Simulation summary

PET-MAD-S 1.6 (machine-learned potential) run on AuLiTe (P6_3mc) finished: elastic constant C44 = 7.31 GPa, Poisson's ratio (Hill average) = 0.395, longitudinal speed of sound in a polycrystal = 2.878 km/s, transverse speed of sound in a polycrystal = 1.198 km/s, elastic Debye temperature = 143.6 K
r2SCAN meta-GGA run on Ga2Co2LaB (P4/mmm), shear strain of +2.25% between the [100] and [001] directions finished: net moment = 0.30 μB per atom
MACE-MPA-0 (machine-learned potential) run on AgOsY2C (P4/mmm) finished: shear modulus (Hill average) = 55.66 GPa, Young's modulus (Hill average) = 143.7 GPa, elastic constant C11 = 183.4 GPa, elastic constant C12 = 38.22 GPa, elastic constant C13 = 65.48 GPa, elastic constant C33 = 401.3 GPa
DFT (PBEsol) run on GaCoLa2Sb (P4/mmm) finished: energy of formation = -0.70 eV per atom
DFT (PBEsol) run on PbHfSr4O8 (P2/m), shear strain of +4.5% between the [001] and [010] directions finished: theoretical band gap = 1.87 eV
HSE06 hybrid DFT run on Pb2ZnBeSb3P (P1) (remark: doubtful: it includes the strain energy of another functional's geometry) finished: energy of formation = 0.02 eV per atom
DFT-LDA run on TiGe2O6 (P-31m), same cell size and shape as TiSn2O6 finished: lowest optical phonon at the zone centre (negative if imaginary) = -240.6 cm⁻¹, mean electronic relative permittivity = 7.006, long-wavelength refractive index (mean over directions) = 2.647, birefringence (extraordinary less ordinary index) = 0.065
r2SCAN meta-GGA run on Pt3Te2Se4 (Cm) finished: density of states within about 0.4 eV of the Fermi level = 0.291 states/eV per atom
HSE06 hybrid DFT run on Ti2CuRu (Fm-3m) finished: density of states within about 0.2 eV of the Fermi level = 0.469 states/eV per atom, mean Fermi velocity = 4.400 10⁵ m/s
DFT (PBEsol) run on Cu2CaSi (P6_3/mmc) finished: volume = 17.4 Å³ per atom
r2SCAN meta-GGA run on Zn2Cu2MgSr (P-3m1), same cell size and shape as SrMgAu2Zn2 finished: lowest optical phonon at the zone centre (negative if imaginary) = 68.04 cm⁻¹
DFT (PBEsol) run on Zr5SiN8 (R-3m) finished: shear modulus (Hill average) = 73.09 GPa, Young's modulus (Hill average) = 196.8 GPa, highest zone-centre vibration of the computed cell = 808.6 cm⁻¹, Poisson's ratio (Hill average) = 0.346, longitudinal speed of sound in a polycrystal = 7.417 km/s, transverse speed of sound in a polycrystal = 3.600 km/s
MS1 run on Al4Pt (I4/mmm) finished: energy of formation = -0.44 eV per atom
GLLB-SC run on GaBr2I (C2/m), at 2 GPa finished: theoretical band gap = 4.33 eV
PET-MAD-S 1.6 (machine-learned potential) run on K4RbCsTe2H2 (I4/mmm), uniaxial [110] strain of -4.5% finished: volume = 32.1 Å³ per atom
BLYP run on NaLaOS (P4/nmm) finished: mean electronic relative permittivity = 4.770, long-wavelength refractive index (mean over directions) = 2.184, birefringence (extraordinary less ordinary index) = -0.108
DFT (PBEsol) run on TiZrSi (P-62m) (remark: without LO-TO splitting) finished: top optical phonon = 431 cm⁻¹
DFT-LDA run on Sn2SSeTe2 (R3m) finished: theoretical band gap = 0.00 eV
r2SCAN meta-GGA run on Sn3HfS6Se2 (R-3m) (remark: doubtful) finished: hole mass (harmonic mean over directions) = 0.934 m_e
r2SCAN meta-GGA run on K2SeI4 (I4/mmm), shear strain of +2.25% between the [001] and [110] directions finished: lowest optical phonon at the zone centre (negative if imaginary) = 31.22 cm⁻¹, mean electronic relative permittivity = 4.077, long-wavelength refractive index (mean over directions) = 2.019
HSE06+D3(BJ) run on NbS2H (R3m) finished: theoretical band gap = 2.22 eV
OFR2 run on AlRu3Ta2 (Cmmm) finished: density of states within about 0.2 eV of the Fermi level = 0.643 states/eV per atom
PET-OMat-S (machine-learned potential) run on GaPdMg4 (I422) finished: bulk modulus = 56 GPa
HSE06 hybrid DFT run on Ga4InP5 (R3m) finished: density = 4.251 g/cm³, mean distance to the nearest neighbour = 2.379 Å, lattice constant a = 3.923 Å, lattice constant c = 48.22 Å, mean distance from the P site to its 4 nearest neighbours = 2.407 Å
HSE06 hybrid DFT run on CuCd2GaTe4 (I-42m) (remark: doubtful: it includes the strain energy of another functional's geometry) finished: energy of formation = -0.49 eV per atom
r2SCAN+SOC run on epsilon-SnCu3 (Pmmn) finished: density of states within about 0.2 eV of the Fermi level = 0.259 states/eV per atom
DFT (PBEsol) run on magnesium metaborate (Cccm) finished: mean electron mass = 0.57 electron masses
DFT (PBEsol) run on Ta2TiSi2C5 (P3m1) finished: density of states within about 0.2 eV of the Fermi level = 0.347 states/eV per atom, shear modulus (Hill average) = 84.80 GPa, Young's modulus (Hill average) = 223.7 GPa, elastic constant C11 = 357.1 GPa, elastic constant C12 = 120.5 GPa, elastic constant C13 = 127.6 GPa
r2SCAN meta-GGA run on CuAu2SbSe4 (I-42m), at a pressure of 1 GPa finished: change in volume = -1.524 %
TASK run on MgZnO2 (P-6m2), +2.4% uniaxial strain along [1-100], other dimensions held finished: theoretical smallest direct gap = 3.495 eV [measured: MgZnO2 (alloy, P63mc): band gap = 4.5 eV (film)]
r2SCAN meta-GGA run on Cu4Si (I4/m), +0.75% uniaxial strain along [001] finished: lattice constant a = 5.601 Å, lattice constant c = 3.695 Å, density = 8.088 g/cm³, mean distance to the nearest neighbour = 2.460 Å, shortest distance from Cu to its first shell of neighbours = 2.460 Å, longest distance from Cu to its first shell of neighbours = 2.575 Å [measured: unstrained Cu4Si (phase not stated): density = 7.53 g/cm³]
MS0 run on TiSc2N2 (R-3m) (remark: doubtful: it includes the strain energy of another functional's geometry) finished: energy of formation = -1.52 eV per atom